Calculated properties

CoPtSi2 [Pmm2]; PBE; volume per atom: 13.1 Å3/atom
t-hafnium(IV) oxide, -2.4% biaxial strain in the (001) plane; LDA; volume per atom: 10.2 Å3/atom; vs expt.: unstrained HfO2 (P21/c): volume = 11.53 Å³/atom (diffraction)
β-trigermanium tetranitride [P6_3/m], started as P63/m; PBE; volume per atom: 12.7 Å3/atom
hexagonal neodymium ruthenium silicide NdRu3Si2 [P6/mmm]; PBEsol; volume per atom: 16.1 Å3/atom
trigonal W3MoSe7Te [P3m1], +2% uniaxial strain along [1-100]; GFN1-xTB (tight binding); volume per atom: 19.3 Å3/atom
trigonal indium aluminum nitride InAlN2 [P3m1]; PBE; volume per atom: 13.2 Å3/atom
Ag6Al5InO12 [P-31m]; MACE-MPA-0 (machine-learned potential); volume per atom: 12.1 Å3/atom
tetragonal perovskite strontium tin oxide; MACE-MPA-0 (machine-learned potential); volume per atom: 13.7 Å3/atom; vs expt.: SrSnO3 (Pnma): volume = 13.07 Å³/atom (diffraction)
tetragonal lead titanium niobium oxide Pb2TiNbO6 [P4/mmm]; MACE-MPA-0 (machine-learned potential); volume per atom: 13.3 Å3/atom
tetragonal scandium gallium aluminum nitride ScGaAl2N4 [P-42m]; PET-OMAD-S (machine-learned potential); volume per atom: 11.6 Å3/atom
tetragonal gallium scandium nitride GaScN2 [P-4m2]; r2SCAN; volume per atom: 12.9 Å3/atom
orthorhombic barium strontium zirconium oxide BaSrZr2O6 [Amm2]; SevenNet-0 (machine-learned potential); volume per atom: 15.1 Å3/atom
rhombohedral Mn-Fe compound MnFe3 [R-3m], +0.5% biaxial strain in the (11-20) plane; PBEsol; volume per atom: 10.9 Å3/atom
triclinic hafnium zirconium sulfide HfZrS4 [P-1], C2/m order with 33% unlike pairs; rev-vdW-DF2 (remark: doubtful: it relaxed to a cell whose proportions differ from the given one's by over 8%); volume per atom: 22.2 Å3/atom
hexagonal Ge3Si [P-6m2]; GFN1-xTB (tight binding); volume per atom: 23.7 Å3/atom
orthorhombic tungsten molybdenum oxide W3MoO12 [Pmm2], +3% uniaxial strain along [010]; SevenNet-0 (machine-learned potential); volume per atom: 14.6 Å3/atom
In5PAs2Sb2 [Cm]; MACE-MPA-0 (machine-learned potential); volume per atom: 31.4 Å3/atom
Pb2ZrSnO6 [P4/mmm]; PBEsol; volume per atom: 13.8 Å3/atom
monoclinic strontium copper cobalt oxide Sr2Cu2CoO5 [C2]; PBE+U; volume per atom: 12.9 Å3/atom
orthorhombic HfSi2O6 [C222]; r²SCAN+SOC; volume per atom: 16.8 Å3/atom
Ni3Fe [R-3m]; PET-OMat-S (machine-learned potential); volume per atom: 11.0 Å3/atom; vs expt.: Ni3Fe (Pm-3m): volume = 11.14 Å³/atom (diffraction)
orthorhombic copper tantalum niobium sulfide Cu2TaNbS6 [Pmc2_1]; MACE-MPA-0 (machine-learned potential); volume per atom: 20.7 Å3/atom
RhCo3 [P21/m], -4.5% biaxial strain in the (100) plane; SevenNet-l3i5 (machine-learned potential); volume per atom: 11.7 Å3/atom
hexagonal Y-Fe-Ga compound YFe3Ga2 [P6/mmm]; PBE; volume per atom: 15.5 Å3/atom
tetragonal thallium indium gallium selenide Tl2InGaSe4 [I-42m]; LDA; volume per atom: 25.5 Å3/atom
rhombohedral bismuth antimonide BiSb7 [R3m]; r²SCAN+D3(BJ); volume per atom: 31.4 Å3/atom
rhombohedral lanthanum calcium molybdenum oxide La2CaMoO6 [R-3]; PBE; volume per atom: 14.4 Å3/atom
tetragonal CSi7 [P-4m2]; PBEsol; volume per atom: 17.4 Å3/atom
Ag [Im-3m]; LAK; volume per atom: 19.5 Å3/atom; vs expt.: Ag (Fm-3m): volume = 16.87 Å³/atom (diffraction)
orthorhombic Sn2GeSi [Pmm2], -1% uniaxial strain along [001]; PBE; volume per atom: 28.7 Å3/atom
trigonal mercury zinc sulfide HgZnS2 [P3m1]; PBE; volume per atom: 23.4 Å3/atom
trigonal hafnium niobium nitride HfNb2N3 [P-3m1]; PBE; volume per atom: 11.1 Å3/atom